[r2SCAN+U] Cr2VWO8 in C2/m, no. 12: calculated smallest valence-to-conduction band separation at the same k-point = 0.42 eV
[HSE06] CoF3 in C2/c, no. 15: calculated energy band gap = 4.11 eV
[BEEF-vdW] B2H6 in P21/c, no. 14, compare: mixture: E_f (BEEF-vdW) = -0.027 eV per atom, BEEF-vdW ensemble spread in E_form = 0.097 eV per atom, ensemble uncertainty of the reaction energy for formation from the competing phases = 21 meV/atom, fraction of ensemble samples in which its formation from the competing phases is energetically favourable = 58 %
[r2SCAN+rVV10] MgPdI4 in Cm, no. 8: crystallographic density Dx = 4.78 g/cm^3, ΔE vs. competing phases = 80 meV/atom, cohesive energy Ec = 2.68 eV per atom
[r2SCANh] CsFe2TeSe2 in Cmcm, no. 63: calculated energy band gap = 1.84 eV
[r2SCANh] PbCuO2Br in Cmcm: calculated smallest valence-to-conduction band separation at the same k-point = 1.62 eV, crystallographic density Dx = 6.67 g/cm^3
[DD-r2SCANH with spin-orbit coupling] NaInTe2 in I4/mcm, no. 140: offset of the lowest direct gap above the band gap computed with DD-r²SCANH = 0.26 eV
[r2SCAN+rVV10] Rb3Mo7S14F3 in R3, no. 146, no spin: mean atomic volume = 21.2 Å^3/atom
[PBE] Sc2B3C5 in Pmc21, no. 26: mean atomic volume = 9.1 Å^3/atom
[r²SCAN] CsTcH8 in Cc, no. 9: crystallographic density Dx = 3.46 g/cm^3, cohesive energy Ec = 2.69 eV per atom
[HSE06] Tl2TeBr6 in P4/mnc, no. 128: calculated smallest valence-to-conduction band separation at the same k-point = 2.92 eV; vs lab value: optical gap 2.06 eV (optical)
[r2SCAN+rVV10] Cu3BrCl2 in I4/mmm: crystallographic density Dx = 5.54 g/cm^3, ΔE vs. competing phases = 142 meV/atom, cohesive energy Ec = 3.11 eV per atom